Simulation summary

When InAlBN3 in Cmcm is calculated with rev-vdW-DF2, the D_calc is 4.854 g/cc, the mean nearest-neighbour (NN) spacing is 1.688 Å, the lattice constant a is 2.953 Å, the b is 16.90 Å, the lattice constant c is 5.338 Å and the mean In-site bond distance (CN = 3) is 2.061 Å.

We ran PBEsol on PdCo5GeSi5 in No. 25 and found that its D_calc is 7.295 g/cc, its mean nearest-neighbour (NN) spacing is 2.334 Å, its lattice constant a is 2.827 Å, its b is 3.392 Å, its lattice constant c is 14.58 Å and its mean Co-site bond distance (CN = 10) is 2.512 Å.

We ran PBE on In2AlN3 in No. 119 and found that its D_calc is 5.882 g/cc, its mean nearest-neighbour (NN) spacing is 2.056 Å, its lattice constant a is 3.402 Å, its lattice constant c is 14.57 Å and its mean N-site bond distance (CN = 4) is 2.095 Å.

We ran PBEsol on MnZn3 in No. 221 (remark: not the ground state) and found that its D_calc is 8.051 g/cc, its mean nearest-neighbour (NN) spacing is 2.636 Å, its lattice constant a is 3.727 Å and its mean Zn-site bond distance (CN = 12) is 2.636 Å. When it is measured, a = 3.86 Å (α, L1_2, below 320 C).

When Li2NbSe2 in P-4m2 is calculated with PBEsol, the D_calc is 4.291 g/cc, the mean nearest-neighbour (NN) spacing is 2.547 Å, the lattice constant a is 4.093 Å, the lattice constant c is 6.116 Å and the mean Nb-site bond distance (CN = 4) is 2.543 Å.

We ran PBEsol on Mg3ReH7 in No. 194 and found that its D_calc is 4.203 g/cc, its mean nearest-neighbour (NN) spacing is 1.832 Å, its lattice constant a is 4.786 Å, its lattice constant c is 10.60 Å and its mean radius of the first coordination shell around the magnesium site is 2.269 Å. In the lab, Mg3ReH7 (P63/mmc) shows a = 4.862, c = 10.594 Å (X-ray powder diffraction).

When MnSi in P63/mmc (started as wurtzite) is calculated with PBEsol, the D_calc is 4.284 g/cc, the mean nearest-neighbour (NN) spacing is 2.273 Å, the lattice constant a is 4.043 Å, the lattice constant c is 4.546 Å and the d_min(Mn–any atom) is 2.273 Å. Experiment gives MnSi (cubic, P213) a density of 5.9 g/cm³.

When Rb2Cu3S4 in No. 69 is calculated with r2SCAN, the D_calc is 3.766 g/cc, the mean nearest-neighbour (NN) spacing is 2.525 Å, the lattice constant a is 6.205 Å, the b is 9.802 Å, the lattice constant c is 14.20 Å and the mean Cu-site bond distance (CN = 4) is 2.308 Å.

We ran PBEsol on ZrGeO4 in P4/mmm and found that its D_calc is 6.250 g/cc, its mean nearest-neighbour (NN) spacing is 2.122 Å, its lattice constant a is 3.494 Å, its lattice constant c is 4.959 Å and its mean Ge-site bond distance (CN = 8) is 2.111 Å.

When ordered Cd0.5Hg0.5Se in No. 156 is calculated with PBEsol, the D_calc is 6.836 g/cc, the mean nearest-neighbour (NN) spacing is 2.645 Å, the lattice constant a is 4.325 Å, the lattice constant c is 21.19 Å and the mean Se-site bond distance (CN = 4) is 2.648 Å.

We ran PBE on Pt3Li3Sn2 in Pmm2 and found that its D_calc is 10.77 g/cc, its mean nearest-neighbour (NN) spacing is 2.713 Å, its lattice constant a is 3.033 Å, its b is 9.081 Å, its lattice constant c is 4.722 Å and its mean radius of the first coordination shell around the lithium site is 2.762 Å.

We ran PBE on Y3InN4 in No. 166 and found that its D_calc is 6.351 g/cc, its mean nearest-neighbour (NN) spacing is 2.421 Å, its lattice constant a is 3.458 Å, its lattice constant c is 33.15 Å and its mean In-site bond distance (CN = 6) is 2.406 Å.

We ran PBEsol on ordered HgSe0.75S0.25 in No. 215 (+1.2% biaxial strain in the (001) plane) and found that its D_calc is 7.871 g/cc, its mean nearest-neighbour (NN) spacing is 2.605 Å, its minimum first-shell coordination distance d_min of S is 2.572 Å, its maximum first-shell bond length around sulfur is 2.572 Å and its out-of-plane strain ε⊥ for the (001) orientation is -1.856 %.

When Li2S in No. 225 (at 4 GPa) is calculated with PBEsol, the D_calc is 1.791 g/cc. Experimentally, Li2S (Fm-3m) at ambient pressure has a density of 1.66 g/cm³ (given as specific gravity).

We ran PBEsol on Ti2WN3 in No. 164 and found that its D_calc is 9.369 g/cc, its mean nearest-neighbour (NN) spacing is 2.105 Å, its lattice constant a is 2.950 Å, its lattice constant c is 7.564 Å and its mean W-site bond distance (CN = 6) is 2.163 Å.

We ran rev-vdW-DF2 on PtWSe4 in No. 10 and found that its D_calc is 8.920 g/cc, its mean nearest-neighbour (NN) spacing is 2.542 Å, its lattice constant a is 5.552 Å, its b is 3.546 Å, its lattice constant c is 6.574 Å and its interaxial angle β in the conventional cell is 91.81 degrees.